Calculated properties

formula & space group & system & functional & remark & result & experiment \\
\hline
Ca4Bi6O13 & Pm & Ba substituting for Ca, 1 in 8 & evGW0@r2SCAN & - & calculated widest DOS gap near the Fermi level EF 3.304 eV; calculated energy of the lowest unoccupied state relative to the highest occupied state 3.304 eV & undoped Ca4Bi6O13 (Amm2): band gap 2.82 eV (powder, diffuse reflectance) \\
La6SbAs5 & C2/m & - & DFT (PBEsol) & - & density 6.275 g/cm³; mean NN distance 3.041 Å; lattice parameter a 7.557 Å; b-axis lattice constant 13.08 Å; length of lattice vector c 7.551 Å; β (conventional cell) 109.5 ° & - \\
Ti3Cu2O & P4132 & (001) surface, 8.3 Å film & r2SCAN meta-GGA & - & DOS near EF (about ±0.2 eV) 0.941 states/eV per atom & - \\
InSbTe2 & P4/mmm & antimony-site silicon, 1 out of 8 & r2SCAN meta-GGA & doubtful & substitution energy 0.9 eV & - \\
Ti3Ir2In3 & P-62m & (10-10) facet, slab thickness = 19.0 Å & DFT (PBEsol) & - & WF 4.2 eV & - \\
CoTeBr & Pmmn & neutral tellurium on the cobalt site, cell size N_atoms = 24 & rVV10 & - & mean radial shift ⟨Δr⟩ of the defect's first neighbours (negative if inward) 0.302 Å; largest atomic shift in the host crystal 0.662 Å & - \\
Nb6MoW & Cmmm & - & r2SCAN meta-GGA & - & DOS near EF (about ±0.4 eV) 1.085 states/eV per atom; energy of mixing ΔE_mix (reference states: Nb3Mo and Nb3W, both in space group P4/mmm) -0.331 meV/atom & - \\
Ca2LaFeO6 & R-3 & neutral calcium vacancy, 40-atom supercell, referenced to the pure elements & r2SCAN meta-GGA & not the ground state & ΔEf 8.5 eV & - \\
PbSnTe2 & Amm2 & two-dimensional crystal, 3L & HSE06@PBE & doubtful & electron affinity (EA) 3.2 eV & - \\
Y3Cu2In3 & P-62m & (10-10) facet, slab thickness = 19.4 Å & DFT-LDA & - & DOS near EF (about ±0.2 eV) 0.776 states/eV per atom & - \\
La8SbPTe6 & C2/m & - & r2SCAN meta-GGA & - & atomic volume 34 Å^3/atom & - \\
Mg4PdBi & C2/c & (001) facet, slab thickness = 10.5 Å & r2SCAN+SOC & - & DOS near EF (about ±0.2 eV) 0.302 states/eV per atom & - \\
Cd3HgS4 & P1 & sulfur-site bismuth (site 8 of 8), 1 out of 16 & DFT-LDA & doubtful & total spin magnetic moment of the cell 0.200 Bohr magnetons; maximum local spin moment 0.084 Bohr magnetons & - \\
double perovskite Ca2AlNbO6 & - & neutral oxygen interstitial, cell size N_atoms = 40 & r2SCAN meta-GGA & - & calculated widest DOS gap near the Fermi level EF 3.853 eV; calculated energy of the lowest unoccupied state relative to the highest occupied state 3.853 eV & - \\
CdGa2GeN4 & I-42m & - & BLYP+D3 & - & atomic volume 13 Å^3/atom & - \\
Mg2Cd3Se2Te3 & I-4m2 & magnesium-site bismuth, 1 out of 6 & r2SCAN meta-GGA & - & total spin magnetic moment of the cell 1 Bohr magnetons; maximum local spin moment 0.362 Bohr magnetons & - \\
In2Ga3N5 & Imm2 & gallium-site lead (site 2 of 2), 1 out of 9 & DFT (PBEsol) & - & calculated energy of the lowest unoccupied state relative to the highest occupied state 0.000 eV & - \\
strontium sulphite & P21/m & (010) facet, slab thickness = 10.5 Å & DFT-LDA & - & calculated electronic band gap 3.9 eV & - \\
Gd7RuI12 & R-3 & - & DFT (PBEsol) & - & GH 10.39 GPa; Young's modulus (Voigt–Reuss–Hill average) 24.38 GPa; C11 33.98 GPa; C12 9.75 GPa & - \\
MgLa4Co & F-43m & cobalt-site iron, 1 out of 4 & r2SCAN meta-GGA & - & DOS near EF (about ±0.4 eV) 1.046 states/eV per atom & - \\
Ti2WAl & P4/mmm & (110) surface, 9.1 Å film & DFT (PBEsol) & - & surface energy 2.4 J/m^2 & - \\
Hf4C2AsTe & P-6m2 & - & SevenNet-l3i5 (machine-learned potential) & - & C44 66.16 GPa; ν_VRH 0.329; longitudinal sound velocity vl (polycrystalline) 4.664 km s⁻¹; shear sound speed (polycrystalline) 2.353 km s⁻¹; Debye temperature derived from elastic moduli 306.4 K & - \\
Ti3Ru2Pt & P4/mmm & - & r2SCAN meta-GGA & - & atomic volume 15 Å^3/atom & - \\
CaMg2AsSb & P3m1 & neutral magnesium interstitial, 45-atom supercell, referenced to the pure elements & DFT-LDA & doubtful: it includes the strain energy of another functional's geometry & ΔEf 1.3 eV & - \\